DFT results

AgBeAuSiTe4 (I-4), temperature: 300 / Boltzmann equation in PBEsol / mean lattice thermal conductivity at 300 K by the Boltzmann equation in PBEsol: 1.07 W/(m K) / lattice thermal conductivity in its worst direction at 300 K by the Boltzmann equation in PBEsol: 0.81 W/(m K) / ratio of the best direction's lattice thermal conductivity to the worst's at 300 K by the Boltzmann equation in PBEsol: 1.48 / mean width of the phonons, as a share of their frequency, at 300 K by the Boltzmann equation in PBEsol: 3.56 % / share of the lattice thermal conductivity that is tunnelling between modes at 300 K by the Boltzmann equation in PBEsol: 7.71 %
Ag4Mn3O8 (P4_12_12), temperature: 300 / Boltzmann equation in PBEsol (remark: without scattering by spins) / mean lattice thermal conductivity at 300 K by the Boltzmann equation in PBEsol: 0.88 W/(m K) / lattice thermal conductivity in its worst direction at 300 K by the Boltzmann equation in PBEsol: 0.85 W/(m K) / ratio of the best direction's lattice thermal conductivity to the worst's at 300 K by the Boltzmann equation in PBEsol: 1.06
zincblende cadmium telluride, temperature: 300 / Boltzmann equation in PBEsol / mean lattice thermal conductivity at 300 K by the Boltzmann equation in PBEsol: 6.02 W/(m K) / lattice thermal conductivity in its worst direction at 300 K by the Boltzmann equation in PBEsol: 6.02 W/(m K) / ratio of the best direction's lattice thermal conductivity to the worst's at 300 K by the Boltzmann equation in PBEsol: 1.00 / mean width of the phonons, as a share of their frequency, at 300 K by the Boltzmann equation in PBEsol: 2.62 % / share of the lattice thermal conductivity that is tunnelling between modes at 300 K by the Boltzmann equation in PBEsol: 1.57 %; vs observed: thermal conductivity = 7.5 W/(m K) (300 K)
CuHgInTe3 (P222_1), temperature: 300 / Boltzmann equation in PBEsol (remark: without scattering by electrons) / mean lattice thermal conductivity at 300 K by the Boltzmann equation in PBEsol: 1.52 W/(m K) / lattice thermal conductivity in its worst direction at 300 K by the Boltzmann equation in PBEsol: 1.14 W/(m K) / ratio of the best direction's lattice thermal conductivity to the worst's at 300 K by the Boltzmann equation in PBEsol: 1.51
ordered Hg0.5Zn0.5Te (I-42d), temperature: 300 / Boltzmann equation in PBEsol / mean lattice thermal conductivity at 300 K by the Boltzmann equation in PBEsol: 1.62 W/(m K) / lattice thermal conductivity in its worst direction at 300 K by the Boltzmann equation in PBEsol: 1.58 W/(m K) / ratio of the best direction's lattice thermal conductivity to the worst's at 300 K by the Boltzmann equation in PBEsol: 1.08 / mean width of the phonons, as a share of their frequency, at 300 K by the Boltzmann equation in PBEsol: 3.10 % / share of the lattice thermal conductivity that is tunnelling between modes at 300 K by the Boltzmann equation in PBEsol: 5.00 %
Be10O7N2 (P3m1), temperature: 300, grain: 20 / Boltzmann equation in PBEsol / mean lattice thermal conductivity at 300 K by the Boltzmann equation in PBEsol: 133.56 W/(m K) / lattice thermal conductivity in its worst direction at 300 K by the Boltzmann equation in PBEsol: 70.27 W/(m K) / ratio of the best direction's lattice thermal conductivity to the worst's at 300 K by the Boltzmann equation in PBEsol: 2.35 / mean width of the phonons, as a share of their frequency, at 300 K by the Boltzmann equation in PBEsol: 0.28 % / share of the lattice thermal conductivity that is tunnelling between modes at 300 K by the Boltzmann equation in PBEsol: 0.76 % / mean lattice thermal conductivity in grains of 20 nm at 300 K by the Boltzmann equation in PBEsol: 33.70 W/(m K)
Sr3Hg3Sb4 (I-43d), temperature: 300 / Boltzmann equation in PBEsol / mean lattice thermal conductivity at 300 K by the Boltzmann equation in PBEsol: 0.69 W/(m K) / lattice thermal conductivity in its worst direction at 300 K by the Boltzmann equation in PBEsol: 0.69 W/(m K) / ratio of the best direction's lattice thermal conductivity to the worst's at 300 K by the Boltzmann equation in PBEsol: 1.00 / mean width of the phonons, as a share of their frequency, at 300 K by the Boltzmann equation in PBEsol: 3.39 % / share of the lattice thermal conductivity that is tunnelling between modes at 300 K by the Boltzmann equation in PBEsol: 17.18 %
zincblende beryllium oxide, temperature: 300, grain: 20 / Boltzmann equation in PBEsol / mean lattice thermal conductivity at 300 K by the Boltzmann equation in PBEsol: 426.15 W/(m K) / lattice thermal conductivity in its worst direction at 300 K by the Boltzmann equation in PBEsol: 426.15 W/(m K) / ratio of the best direction's lattice thermal conductivity to the worst's at 300 K by the Boltzmann equation in PBEsol: 1.00 / mean width of the phonons, as a share of their frequency, at 300 K by the Boltzmann equation in PBEsol: 0.17 % / share of the lattice thermal conductivity that is tunnelling between modes at 300 K by the Boltzmann equation in PBEsol: 0.24 % / mean lattice thermal conductivity in grains of 20 nm at 300 K by the Boltzmann equation in PBEsol: 62.88 W/(m K); vs observed: BeO (P63mc): thermal conductivity = 272 W/(m K) (ceramic, 300 K, 2% porosity)
CuGaGe2P4 (I-4), temperature: 300 / Boltzmann equation in PBEsol / mean lattice thermal conductivity at 300 K by the Boltzmann equation in PBEsol: 51.69 W/(m K) / lattice thermal conductivity in its worst direction at 300 K by the Boltzmann equation in PBEsol: 48.28 W/(m K) / ratio of the best direction's lattice thermal conductivity to the worst's at 300 K by the Boltzmann equation in PBEsol: 1.11 / mean width of the phonons, as a share of their frequency, at 300 K by the Boltzmann equation in PBEsol: 0.44 % / share of the lattice thermal conductivity that is tunnelling between modes at 300 K by the Boltzmann equation in PBEsol: 0.24 %
NaInSn3Ge2 (P21212), temperature: 300 / Boltzmann equation in PBEsol / mean lattice thermal conductivity at 300 K by the Boltzmann equation in PBEsol: 1.21 W/(m K) / lattice thermal conductivity in its worst direction at 300 K by the Boltzmann equation in PBEsol: 0.95 W/(m K) / ratio of the best direction's lattice thermal conductivity to the worst's at 300 K by the Boltzmann equation in PBEsol: 1.57 / mean width of the phonons, as a share of their frequency, at 300 K by the Boltzmann equation in PBEsol: 3.89 % / share of the lattice thermal conductivity that is tunnelling between modes at 300 K by the Boltzmann equation in PBEsol: 9.81 %
SmHfZr4GeNbO16 (P222_1), temperature: 300 / Boltzmann equation in PBEsol / mean lattice thermal conductivity at 300 K by the Boltzmann equation in PBEsol: 1.46 W/(m K) / lattice thermal conductivity in its worst direction at 300 K by the Boltzmann equation in PBEsol: 1.13 W/(m K) / ratio of the best direction's lattice thermal conductivity to the worst's at 300 K by the Boltzmann equation in PBEsol: 1.70 / mean width of the phonons, as a share of their frequency, at 300 K by the Boltzmann equation in PBEsol: 4.09 % / share of the lattice thermal conductivity that is tunnelling between modes at 300 K by the Boltzmann equation in PBEsol: 54.76 %
GaAl4N5 (R3m), temperature: 300, grain: 20 / Boltzmann equation in PBEsol / mean lattice thermal conductivity at 300 K by the Boltzmann equation in PBEsol: 130.05 W/(m K) / lattice thermal conductivity in its worst direction at 300 K by the Boltzmann equation in PBEsol: 65.25 W/(m K) / ratio of the best direction's lattice thermal conductivity to the worst's at 300 K by the Boltzmann equation in PBEsol: 2.49 / mean width of the phonons, as a share of their frequency, at 300 K by the Boltzmann equation in PBEsol: 0.23 % / share of the lattice thermal conductivity that is tunnelling between modes at 300 K by the Boltzmann equation in PBEsol: 0.32 % / mean lattice thermal conductivity in grains of 20 nm at 300 K by the Boltzmann equation in PBEsol: 20.73 W/(m K)